| crystal | symmetry | system | measured | method | result |
|---|---|---|---|---|---|
| HfZr₂S₆ | #148 | - | - | rVV10 | calculated direct gap Eg,dir 1.452 eV |
| CoAlCl₆ | #5 | - | - | GW (G₀W₀@r2SCAN) | calculated direct gap Eg,dir 3.943 eV |
| CoAsO4 | Imma | (110) surface, 10.0 Å film | - | r²SCAN | calculated direct gap Eg,dir 1.548 eV |
| Al₅NP₃As | #44 | - | - | HSE | calculated direct gap Eg,dir 1.891 eV; hole effective mass mh* harmonically averaged over directions 0.406 mₑ |
| SrB₂C₂(100) slab | #127 | 5.4 Å thick layer | - | HSEsol+SOC | calculated direct gap Eg,dir 2.327 eV |
| Sn3Se4 | C2/m | (110) surface, 3.8 Å film | - | r2SCAN+D3(BJ)-ATM | calculated direct gap Eg,dir 0.811 eV |
| Cs₂PtHgBr₆(100) slab | #139 | 3.9 Å thick layer | - | HSE12 | calculated direct gap Eg,dir 2.763 eV |
| Ra₂CaWO₆ | #225 | - | - | HSE | calculated direct gap Eg,dir 4.247 eV |
| Hf₂SSe₃ | #10 | freestanding sheet, 2L | bulk Hf2SSe3 (alloy, P-3m1): band gap = 1.35 eV (300 K, optical absorption edge) | DFT-LDA | calculated direct gap Eg,dir 0.514 eV |
| Pb₄SnSe₂Te₃ | #8 | - | - | HSE | calculated direct gap Eg,dir 0.876 eV |
| rubidium calcium chloride (RbCaCl₃) | #161 | (112̄0) surface, 3.8 Å thick layer | - | GGA-PBEsol | calculated direct gap Eg,dir 4.598 eV |
| MgLuAlO4 | R3m | - | - | HSE | calculated direct gap Eg,dir 5.665 eV |
| rock salt silver chloride(001) slab | #225 | 13.6 Å thick layer | bulk AgCl (Fm-3m): smallest direct gap = 5.1 eV (roughly, at an unstated temperature, from the absorption edge) | DFT-LDA | calculated direct gap Eg,dir 2.126 eV |
| SrYAgSTe₂ | #63 | - | - | HISS | calculated direct gap Eg,dir 2.408 eV; hole effective mass mh* harmonically averaged over directions 0.400 mₑ |
| InGaAl₃P₅ | #160 | - | - | HSE03 | calculated direct gap Eg,dir 2.018 eV |
| Lu₂MoO₆(101) slab | #121 | 11.6 Å thick layer | - | r²SCAN | calculated direct gap Eg,dir 3.469 eV |
| SnGe₂(110) slab | #74 | H-capped slab of thickness 9.9 Å | - | HSE | calculated direct gap Eg,dir 1.688 eV |
| CdHg2STe2 | Imm2 | (100) surface, 11.2 Å film | - | GGA-PBEsol | calculated direct gap Eg,dir 0.431 eV |
| MgCd₄O₅ | - | film with its surfaces parallel to the (001) planes, about 9 Å thick, with zinc in place of the outermost cadmium | - | HSE | calculated direct gap Eg,dir 2.185 eV |
| TiPtO₄(110) slab | #109 | 13.8 Å thick layer | - | HSE | calculated direct gap Eg,dir 1.921 eV |
| zirconium disulfide (ZrS₂) | - | film with its surfaces parallel to the (001) planes, about 13 Å thick, with oxygen in place of the outermost sulfur | - | r²SCAN | calculated direct gap Eg,dir 0.852 eV |
| CdHgS₂(110) slab | #122 | 8.3 Å thick layer | - | HISS | calculated direct gap Eg,dir 2.428 eV |
| TiGeN₂O(010) slab | #9 | 9.0 Å thick layer | - | AM05 | calculated direct gap Eg,dir 1.936 eV |
| Ba₂SeTe(110) slab | #123 | 10.1 Å thick layer | - | HISS+SOC | calculated direct gap Eg,dir 2.587 eV |
| lutetium niobate (LuNbO₄) | #12 | (110) surface, 11.3 Å thick layer | - | N12 | calculated direct gap Eg,dir 3.895 eV |
| NaAcTe₂ | - | film with its surfaces parallel to the (112̄0) planes, film thickness ~9 Å, {110}-oriented with respect to the parent cubic axes, Bi in place of the outermost Ac | - | HSEsol | calculated direct gap Eg,dir 1.807 eV |
| SrRhO6At | P312 | (11-20) surface, 5.4 Å film | - | HSE | calculated direct gap Eg,dir 2.460 eV |
| LaCu₂InO₄(112̄0) slab | #164 | 9.0 Å thick layer | - | HSE | calculated direct gap Eg,dir 1.863 eV |
| Mg2Cd3S2Se3 | Cm | (010) surface, 4.2 Å film | - | HSE | calculated direct gap Eg,dir 3.417 eV |
| Rb2CaSn2Se4 | C2/m | (010) surface, 4.2 Å film | - | r²SCAN | calculated direct gap Eg,dir 1.437 eV |
| radium oxide (RaO) | - | film with its surfaces parallel to the (112̄0) planes, about 12 Å thick, with barium in place of the outermost radium | - | HSE | calculated direct gap Eg,dir 2.122 eV |
| barium chromate (BaCrO₄) | #141 | - | BaCrO4 (Pnma): band gap = 2.63 eV (powder, UV-visible diffuse reflectance) | GW (G₀W₀@r2SCAN) | calculated direct gap Eg,dir 5.298 eV |